{"compound": "MnP-type NiSi", "space_group": "Pnma", "system": "(100) surface, thickness t = 7.6 Å", "method": "GGA-PBE", "WF [eV]": 4.65, "measured": "NiSi (Pnma): work function = 4.84 eV"}
{"compound": "TiHfCN", "space_group": "P4/mmm", "system": "(110) surface, thickness t = 6.8 Å", "method": "GGA-PBE", "WF [eV]": 3.09}
{"compound": "HfC", "system": "(001) film, ~9 Å thick, outermost Hf replaced by Nb", "method": "GGA-PBEsol", "WF [eV]": 3.95}
{"compound": "CeCu2SiGe", "space_group": "I4mm", "system": "(100) surface, thickness t = 4.1 Å", "method": "PBE+D3", "WF [eV]": 3.90}
{"compound": "TaAsP", "space_group": "C2/m", "system": "(100) surface, 15.9 Å film", "method": "GGA-PBEsol", "WF [eV]": 4.76}
{"compound": "TaSnSe4", "space_group": "P2/m", "system": "sheet, 2-layer slab", "method": "rev-vdW-DF2", "WF [eV]": 5.55}
{"compound": "CuZn", "space_group": "R-3m", "system": "(10-10) surface, 3.8 Å film", "method": "WC", "WF [eV]": 4.19}
{"compound": "eta-AuSn4", "space_group": "Ccce", "system": "(001) surface, 6.4 Å film", "method": "GGA-PBE", "WF [eV]": 4.10}
{"compound": "ScAuGe", "space_group": "P63mc", "system": "(10-10) surface, 3.7 Å film", "method": "r²SCAN", "WF [eV]": 4.53}
{"compound": "HfTaSe4", "space_group": "P2/m", "system": "sheet, 2-layer slab", "method": "optB88-vdW", "WF [eV]": 4.99}
{"compound": "HfTiN", "space_group": "Pmn2_1", "system": "(100) surface, thickness t = 7.9 Å", "method": "PBE+rVV10L", "WF [eV]": 3.34}
{"compound": "IrNi3", "space_group": "R-3m", "system": "(11-20) surface, thickness t = 6.5 Å", "method": "r²SCAN+rVV10", "remark": "doubtful", "WF [eV]": 4.55}
{"compound": "YPtGa3", "space_group": "I-4m2", "system": "(100) surface, thickness t = 8.1 Å", "method": "GGA-PBEsol", "WF [eV]": 4.17}
{"compound": "RuNiSi2", "space_group": "P2_1", "system": "(100) surface, thickness t = 13.7 Å", "method": "GGA-PBE", "WF [eV]": 4.37}
{"compound": "TiCo2Hg", "space_group": "Fm-3m", "system": "(110) surface, thickness t = 6.4 Å", "method": "r²SCAN", "WF [eV]": 4.58}
{"compound": "TiMoN2", "space_group": "P-3m1", "system": "(10-10) surface, thickness t = 9.8 Å", "method": "AM05", "WF [eV]": 3.88}
{"compound": "Ti2CN", "space_group": "R-3m", "system": "(11-20) surface, thickness t = 7.6 Å", "method": "GGA-PBE", "WF [eV]": 3.64}
{"compound": "ordered Hf0.5Zr0.5N", "space_group": "P-6m2", "system": "(11-20) surface, thickness t = 9.4 Å", "method": "optB88-vdW", "WF [eV]": 3.98}
{"compound": "Ag", "system": "(001) surface, thickness t = 4.1 Å", "method": "GGA-PBE", "WF [eV]": 4.34, "measured": "work function = 4.64 eV (fcc, single crystal, (001) face)"}
{"compound": "Hf2CN", "space_group": "C2/m", "system": "(010) surface, 6.5 Å film", "method": "GGA-PBE", "WF [eV]": 3.39}
{"compound": "GaAl2", "space_group": "C2/m", "system": "(100) surface, thickness t = 21.1 Å", "method": "GGA-PBEsol", "WF [eV]": 4.13}
{"compound": "ordered W0.5Mo0.5TeS", "system": "sheet", "method": "GGA-PBE", "WF [eV]": 4.84}
{"compound": "paracostibite (CoSbS)", "system": "(001) surface, thickness t = 17.3 Å", "method": "GGA-PBEsol", "WF [eV]": 4.61}
{"compound": "ZnSnBr6", "system": "Al substituting for Sn in a sheet, 1 in 4", "method": "GGA-PBE", "WF [eV]": 7.07}
{"compound": "Fe5CoNi4", "space_group": "P2/m", "system": "(110) surface, thickness t = 6.4 Å", "method": "GGA-PBEsol", "WF [eV]": 4.62}
{"compound": "Fe2AsI", "space_group": "P4mm", "system": "sheet, 3-layer slab", "method": "rev-vdW-DF2", "remark": "doubtful", "WF [eV]": 5.33}
{"compound": "NbSe2", "space_group": "P63/mmc", "system": "sheet, 1 layer", "method": "GGA-PBE", "WF [eV]": 5.53, "measured": "NbSe2 (P63/mmc): work function = 5.9 eV"}
{"compound": "Ni2Ga2S4Br3Cl", "system": "sheet", "method": "GGA-PBEsol", "remark": "doubtful", "WF [eV]": 5.46}
{"compound": "PdHg", "system": "(110) film, film thickness ~11 Å", "method": "r²SCAN", "WF [eV]": 4.42}
{"compound": "ordered W0.5Mo0.5Si", "space_group": "P-3m1", "system": "(10-10) surface, thickness t = 5.4 Å", "method": "GGA-PBEsol", "WF [eV]": 4.62}
{"compound": "AgGaSeTe", "space_group": "Cm", "system": "(010) surface, 5.9 Å film", "method": "optB88-vdW", "remark": "doubtful: the cells may differ in a second way, such as a distortion that only some of them made, so their differences needn't come from the stated change", "WF [eV]": 4.77}
{"compound": "ThCoSi3", "space_group": "I4mm", "system": "(100) surface, thickness t = 12.4 Å", "method": "r²SCAN+rVV10", "WF [eV]": 4.00}